Computed values

Formula; Symmetry; Case; Method; Result; lab value
Sc3GeSe2; Immm; -1.5% uniaxial strain along [100]; r2SCAN; "unit-cell parameter a 3.819 Å; b 5.472 Å; c-axis lattice parameter 11.77 Å; calculated density 4.934 g/cm^3; mean NN distance 2.700 Å; d_min(Se–first shell) 2.739 Å"; -
Zn4AsPN6; Cm; +2% biaxial strain in the (010) plane; r2SCAN; "unit-cell parameter a 5.621 Å; b 9.335 Å; c-axis lattice parameter 5.147 Å; calculated density 5.552 g/cm^3; mean NN distance 1.805 Å; d_min(P–first shell) 1.626 Å"; -
Mg4Si3GeN8; P1; uniaxial [010] strain of +2.4%; r2SCAN; "unit-cell parameter a 5.016 Å; b 5.455 Å; c-axis lattice parameter 6.431 Å; calculated density 3.456 g/cm^3; mean NN distance 1.834 Å; d_min(Si–first shell) 1.737 Å"; -
Sc3AlN4; Pm-3m; -; HSE06; "unit-cell parameter a 4.411 Å; calculated density 4.217 g/cm^3; mean NN distance 2.205 Å; d_min(Al–first shell) 2.205 Å; largest Al–ligand distance in the first coordination shell 2.205 Å"; -
Cs2ScAlTe4; C2; -; r2SCAN; "unit-cell parameter a 8.455 Å; b 13.62 Å; c-axis lattice parameter 6.628 Å; calculated density 4.016 g/cm^3; mean NN distance 2.996 Å; lattice parameter β (conventional cell) 113.2 deg"; -
Cu2GaAlSe4; I-4; -; HSE06; "unit-cell parameter a 5.644 Å; c-axis lattice parameter 11.07 Å; calculated density 5.080 g/cm^3; mean NN distance 2.417 Å; average distance from Se to its 4 nearest neighbors 2.429 Å"; -
ZrS3; P21/m; +0.75% uniaxial strain along [100]; r²SCAN+D3(BJ); "unit-cell parameter a 5.173 Å; b 3.630 Å; c-axis lattice parameter 8.972 Å; calculated density 3.725 g/cm^3; mean NN distance 2.331 Å; d_min(Zr–first shell) 2.603 Å"; "ZrS3 (P21/m): a = 5.134, b = 3.636, c = 9.003 Å (powder XRD, on the paper's own axes); unstrained ZrS3 (monoclinic, P21/m): density 3.66 g/cm³ (298 K)"
SiC2N4; Pn-3m; -; HSE06; "unit-cell parameter a 6.636 Å; calculated density 1.229 g/cm^3; mean NN distance 1.266 Å"; -